formula; space group; case; measured; method; remark; result
rock-salt NaCl; No. 225; -; band gap 8.5 eV (rock-salt, approximate); DFT-PBEsol; -; computed lowest direct bandgap 5.019 eV
strontium metaniobate; No. 162; biaxially strained by -2.4% in the (0001) plane, cell otherwise fixed; unstrained SrNb2O6 (P21/c): band gap 4.18 eV (powder, UV-vis diffuse reflectance absorption edge); mBJ; -; computed lowest direct bandgap 4.790 eV
Au2Ag6As; No. 71; lattice parameters set to Au2Ag6Sb values; -; WC; doubtful; mean density of states in a window of roughly ±0.2 eV centred on EF 0.333 states/eV per atom
Mg4Sn3; No. 71; under 1.5 GPa pressure; -; DFT-PBEsol; -; mean density of states in a window of roughly ±0.2 eV centred on EF 0.396 states/eV per atom
Nb4N3; No. 65; -; -; DFT (r2SCAN); -; formation energy from the elements -1.13 eV atom⁻¹
Ni4PtAl3; No. 123; -; -; HSE12; -; computed energy band gap 0.00 eV
Ru4NiAl5; No. 12; under uniaxial strain of -1.5% in the [010] direction; -; r²SCAN+rVV10; -; computed energy band gap 0.00 eV
SnSe2; Pa-3; -; SnSe2 (P-3m1): formation enthalpy -120 kJ/mol (298 K, thermochemical tables); rSCAN; doubtful: it includes the strain energy of another functional's geometry; formation energy from the elements -0.21 eV atom⁻¹
RbSrSb; No. 194; -; -; DFT (r2SCAN); without LO-TO splitting; highest phonon wavenumber at q = 0 (without LO–TO splitting) 119 cm⁻¹
PdPtCu2O4; P2/m; -; -; DFT (r2SCAN); -; mean density of states in a window of roughly ±0.2 eV centred on EF 0.737 states/eV per atom
magnesium thioindate; No. 186; under uniaxial strain of -0.5% in the [1-100] direction; -; rev-vdW-DF2; -; computed lowest direct bandgap 0.503 eV
Sc5Pt4Mg; No. 123; lattice parameters set to Sc5Pt4Zn values; -; DFT (r2SCAN); -; mean density of states in a window of roughly ±0.2 eV centred on EF 0.544 states/eV per atom
zinc-blende indium(III) antimonide; -; -; microindentation hardness 225 kgf/mm², longitudinal speed of sound 3.66 km/s (298 K), transverse speed of sound 1.91 km/s (293 K), Debye temperature 202 K; DFT (LDA); -; "Vickers hardness HV from an empirical formula 3.334 GPa; longitudinal wave speed cL in a polycrystal 3.621 km/s; transverse elastic wave velocity in the polycrystal 1.935 km/s; Debye temperature from elastic wave velocities 200.0 K"
LiF2H; No. 166; -; -; DFT-PBEsol; -; reciprocal of the direction-averaged inverse hole effective mass 4.013 m_0
BaRh3Cd2; P6/mmm; -; -; hybrid DFT (HSE06); -; computed energy band gap 0.00 eV
Fe3CoPd2Ni6; No. 99; +0.5% equibiaxial strain in (110); -; hybrid DFT (HSE06); -; computed energy band gap 0.00 eV
RhNi3Al4; No. 123; -; -; hybrid DFT (HSE06); -; "mean density of states in a window of roughly ±0.2 eV centred on EF 0.392 states/eV per atom; Voigt–Reuss–Hill shear modulus 65.04 GPa; E_VRH 174.3 GPa; elastic tensor component C11 206.5 GPa; elastic tensor component C12 170.1 GPa; elastic tensor component C13 161.1 GPa"
A15 Nb3Sb; -; -; -; WC; -; mean density of states in a window of roughly ±0.2 eV centred on EF 0.589 states/eV per atom
Mg3Hg2Se5; No. 119; -; -; DFT (r2SCAN); -; average electron effective mass 0.14 m_0
Li2LaYS4; No. 119; -; -; DFT-PBEsol; -; cell volume per atom 21.5 Å³ per atom
C3H9BrSn; No. 11; -; -; HSE06+D3; -; cell volume per atom 12.8 Å³ per atom
ZrPt2Ni; No. 139; -; -; DFT (r2SCAN); -; "elastic tensor component C13 175.7 GPa; elastic tensor component C33 328.0 GPa; elastic tensor component C44 103.7 GPa; ν (Hill average) 0.319; longitudinal wave speed cL in a polycrystal 4.828 km/s; transverse elastic wave velocity in the polycrystal 2.488 km/s"
TiNbAu8Ag2; P4/mmm; -; -; DFT-PBEsol; doubtful; largest local spin magnetic moment μ_spin 0.204 μB
C20H17ClN2O4; No. 1; under 3 GPa pressure; C20H17ClN2O4 (P1) at ambient pressure: volume 10.29 Å³/atom (296 K, diffraction); PET-OMat-S+D3(BJ) (machine-learned potential); -; cell volume per atom 8.5 Å³ per atom